DFT results

In the lab, WB (I41/amd) shows a volume of 10.27 Å³/atom (diffraction). orthorhombic WB was studied in PBE, where its volume equals 10.5 Å³ per atom.
EuIr4B4 [P42/n] was studied in PBE, where its shear modulus equals 76 GPa and its Young's modulus equals 206 GPa.
Ba(OH)Br·2H2O [P4/nmm, No. 129] was studied in r²SCAN+rVV10, where its density equals 3.75 g/cm³, its energy above competing phases equals -15 meV/atom and its cohesive energy equals 3.96 eV/atom.
Experiment gives B2O3 (P3121) a volume of 9.05 Å³/atom (diffraction). Within r²SCAN+rVV10, B2O3 [P63/m, No. 176] is found to have a volume of 11.0 Å³ per atom.
TiLuRbO4 [P4/nmm, No. 129] was studied in HSE06, where its theoretical band gap equals 3.52 eV.
Within PBE, AlNaO2 [Pna21, No. 33] is found to have a bulk modulus of 80 GPa.
Within r²SCAN+rVV10, PbLiBr3 [R3c, No. 161] is found to have a density of 5.26 g/cm³ and a cohesive energy of 3.13 eV/atom.
LaHTe [P-6m2, No. 187] was studied in r²SCAN+rVV10, where its theoretical band gap equals 2.10 eV.